According to PBEsol, the (110) surface of BrCs₃I₂ in P4/mmm, no. 123 (9.4 Å thick) has an ionization potential of 5.03 eV.
At the r2SCANh level, the (110) surface of rutile O₂Ti (16.2 Å thick) shows an ionization potential of 8.17 eV. As measured, it has an ionisation energy of 8 eV ((110) face).
According to HSE06@PBE, the (11-20) surface of Al2O3 in R3m (6.0 Å film) has an ionization potential of 8.05 eV.
At the LDA level, a sheet of orthorhombic GeSe (thickness of 2 layers) shows an ionization potential of 4.78 eV. When GeSe (orthorhombic layered, Pnma) is measured, the ionisation energy is 5.48 eV (XPS).
According to HSE03, the (11-20) surface of GaBAs2 in R3m (7.4 Å film) has an ionization potential of 5.27 eV.
At the PBEsol level, the (010) surface of MgCd3S2Se2 in Cm (8.4 Å film) shows an ionization potential of 5.99 eV.
At the PBEsol level, the (0001) surface of In2S3 in R-3c (11.7 Å film) shows an ionization potential of 6.76 eV.
According to PBEsol, the (010) surface of ordered Mg₀.₅Zn₀.₅S₀.₂₅Te₀.₇₅ in Cm, no. 8 (8.5 Å thick) has an ionization potential of 5.65 eV.
At the PBE+D3(BJ) level, a sheet of MgO₂Pb in P4mm, no. 99 (thickness of 2 layers) (remark: doubtful) shows an ionization potential of 4.29 eV.
At the SCAN level, the (100) surface of ordered Sn₀.₂₅Si₀.₇₅ in P2/m, no. 10 (H-terminated 17.1 Å slab) shows an ionization potential of 4.48 eV.
At the LDA level, the (112̄0) surface of N₂SiZn in R3̄m, no. 166 (7.1 Å thick) shows an ionization potential of 4.73 eV.
According to HSE06@PBE, the (100) surface of AlAs₃Ga₂ in Imm2, no. 44 (4.0 Å thick) has an ionization potential of 5.80 eV.
At the LDA level, the (010) surface of CdNaSb in Pnma, no. 62 (9.4 Å thick) shows an ionization potential of 3.99 eV.
At the LDA level, the (11-20) surface of Hg3Zn2SeTe4 in R3m (6.6 Å film) shows an ionization potential of 5.25 eV.
At the PBEsol level, the (101) surface of HfO₂ in P4₂/nmc, no. 137 (8.8 Å thick) shows an ionization potential of 6.81 eV.
According to HSE06, the (100) surface of F₄GaK in I4̄m2, no. 119 (3.7 Å thick) has an ionization potential of 9.47 eV.
According to r2SCAN+rVV10, the (100) surface of ordered Ga₀.₄Al₀.₆Sb in C2, no. 5 (19.4 Å thick) has an ionization potential of 4.70 eV.
At the PBEsol level, the (001) surface of villiaumite (FNa) (7.0 Å thick) shows an ionization potential of 6.72 eV.
At the PBE+D3(BJ) level, the (100) surface of orthorhombic ZnGeN2 in Pna21 (8.3 Å film) shows an ionization potential of 5.55 eV.
According to PBE+D3, a (110) film of InP (approximately 8 Å thick, with N on the outermost P sites) has an ionization potential of 4.81 eV.
At the PBE+D3(BJ) level, a sheet of ordered W₀.₅Mo₀.₅O₂ in Cm, no. 8 (thickness of 2 layers) shows an ionization potential of 6.38 eV.
At the r2SCAN+rVV10 level, the (110) surface of HfO₄Sn in C2/m, no. 12 (11.3 Å thick) shows an ionization potential of 7.59 eV.
According to PBE+D3(BJ), a sheet of P-AuBr (layer number N = 1) has an ionization potential of 5.36 eV.
According to WC, the (112̄0) surface of CuPt-ordered GaP₀.₅As₀.₅ (8.0 Å thick) has an ionization potential of 5.19 eV.